Computed values

Task: estimate the optPBE-vdW result for BaHfAs2O8 (P-3m1, no. 164).
Answer: mean electron effective mass 0.48 electron masses

Task: estimate the MACE-MPA-0 (machine-learned potential) result for HgPbTe2 (P-4m2, no. 115).
Answer: volume 43.3 Å³ per atom

Q: What does DFT-PBEsol give for AlNbO4 (Cmcm, no. 63) (remark: doubtful: two programs disagree under PBEsol; without LO-TO splitting)?
A: The highest zone-center phonon frequency is 913 cm⁻¹.

Q: What does WC give for La4CuO7 (C2/m, no. 12) (-0.8% uniaxial strain along [100])?
A: The calculated band gap is 0.00 eV.

Task: estimate the WC result for K2MnGeF6 (R-3, no. 148) (+2% biaxial strain in the (0001) plane, other dimensions held).
Answer: largest spin moment on one atom 4.578 μB

Q: What does DFT-HSE06 give for RuAsSe (P21)?
A: The volume is 17.3 Å³ per atom.

Q: What does DFT-PBEsol give for RuNi4 (Immm, no. 71) (remark: doubtful: the average over energy may be far from the value at the Fermi level itself, and can even change the other way)?
A: The density of states within about 0.2 eV of the Fermi level is 1.563 states/eV per atom.

Q: What does DFT-HSE06 give for BaSrGa2F10 (C2, no. 5)?
A: The formation energy is -3.35 eV per atom.

Q: What does mTASK give for SiN2O7 (P63/m, no. 176)?
A: The density of states within about 0.4 eV of the Fermi level is 0.506 states/eV per atom.

Q: What does r²SCAN+D3(BJ) give for Hf3Se4Te2 (C2/m)?
A: The formation energy is -1.36 eV per atom.

Q: What does DFT-HSE06 give for B2 VRu (Pm-3m, no. 221) (at 4 GPa)?
A: The volume is 12.9 Å³ per atom.
When VRu (Pm-3m) at ambient pressure is measured, the volume is 13.37 Å³/atom (diffraction).

Q: What does MACE-MPA-0 (machine-learned potential) give for CuRh2Se4 (Fd-3m) (-0.75% biaxial strain in the (100) plane)?
A: The volume is 20.1 Å³ per atom.

Q: What does PET-MAD-S 1.6 (machine-learned potential) give for Ir4ZnGa3 (P4/mmm, no. 123)?
A: The shear modulus (Hill average) is 100.6 GPa, the Young's modulus (Hill average) is 261.1 GPa, the elastic constant C11 is 352.5 GPa, the elastic constant C12 is 152.5 GPa, the elastic constant C13 is 145.3 GPa and the elastic constant C33 is 351.1 GPa.

Q: What does DFT-PBEsol give for Mo2In2C (P63/mmc)?
A: The formation energy is -0.08 eV per atom.

Q: What does DFT-PBEsol give for Ir3AgCu2 (P3m1)?
A: The volume is 13.7 Å³ per atom.

Task: estimate the DFT-PBEsol result for YGa3 (Pm-3m) (-2% biaxial strain in the (001) plane) (remark: without LO-TO splitting).
Answer: highest zone-center phonon frequency 226 cm⁻¹